First-principles data

Crystal & Space group & Method & Remark & Volume per atom [Å³/atom] & observed \\
\hline
orthorhombic Mg$_2$GaPN$_4$ & Pmn2$_1$ & HSE06 & - & 11 & - \\
orthorhombic BaAsF & Cmcm & PBEsol & - & 23 & - \\
Zr2InGa & P4/mmm & PET-MAD-S 1.6 (machine-learned potential) & - & 20 & - \\
LiAgPbMnCl6 & R3 & PBEsol & - & 24 & - \\
monoclinic Ba$_2$CuO$_3$ & C2/m & MACE-MPA-0 (machine-learned potential) & - & 18 & - \\
monoclinic GeSiC & Cm & SevenNet-l3i5 (machine-learned potential) & doubtful: it relaxed to a cell whose proportions differ from the given one's by over 8% & 15 & - \\
Lu2SnCl2 & P-3m1 & rev-vdW-DF2 & - & 27 & - \\
Ag3Cu7 & P4/mmm & MACE-MPA-0 (machine-learned potential) & - & 14 & - \\
triclinic InClBr$_2$ & P1 & r2SCAN+rVV10 & - & 30 & - \\
KNaZn2BiSb & Cm & PET-OMat-S (machine-learned potential) & - & 31 & - \\
CoPt2Ni4 & P-1 & PBEsol & - & 12 & - \\
orthorhombic Ta$_4$VPd & Amm2 & r2SCAN & - & 17 & - \\
fluorite-type NiSi$_2$ & - & r2SCAN+rVV10 & - & 13 & volume 13.17 Å³/atom (diffraction) \\
tetragonal ScAlV$_2$O$_8$ & I$\bar{4}$m2 & r2SCAN & - & 11 & - \\
Na2TiTeO6 & R3 & PBEsol & - & 13 & - \\
rhombohedral Ag$_2$Pt$_3$Cu$_3$ & R$\bar{3}$m & r2SCAN & - & 15 & - \\
orthorhombic Ga$_5$N$_3$Se$_2$S & Pmm2 & PBEsol & - & 16 & - \\
ScNi & Pm-3m & PBEsol & - & 15 & volume 15.94 Å³/atom (diffraction) \\
Cs3RbRhO4 & Cm & PBEsol & - & 23 & - \\
orthorhombic MgHfTiO$_5$ & Cmc2$_1$ & PBEsol & - & 12 & - \\
monoclinic LuH$_2$O$_2$Cl & P2$_1$/m & PET-MAD-S 1.6 (machine-learned potential) & - & 11 & volume 11.46 Å³/atom (140 K, diffraction) \\
CsCl-type YAl & - & r2SCAN & - & 23 & - \\
cubic LaCrF$_6$ & Fm$\bar{3}$m & PBEsol+U & - & 19 & - \\
orthorhombic Hf$_3$Cu$_4$Si$_4$ & Immm & r2SCAN & - & 14 & - \\
Pb4SnSeTe4 & I4mm & PET-OMat-S (machine-learned potential) & - & 34 & - \\
tetragonal SrPtAs & I4$_1$md & PBEsol & - & 23 & - \\
CsLiTeCl6 & P312 & mBEEF & - & 34 & - \\
orthorhombic Pb$_8$SeS$_5$Te$_2$ & Fmm2 & HSE06 & - & 29 & - \\
triclinic Nb$_2$MoAl$_2$ & P$\bar{1}$ & PBEsol & - & 16 & - \\
La3Zn2CdGa9 & F222 & r2SCAN & - & 20 & - \\
PtGeSe & Pca21 & r2SCAN & - & 19 & volume 18.24 Å³/atom (diffraction) \\
AlGaSeSTe & Cc & LDA & - & 26 & - \\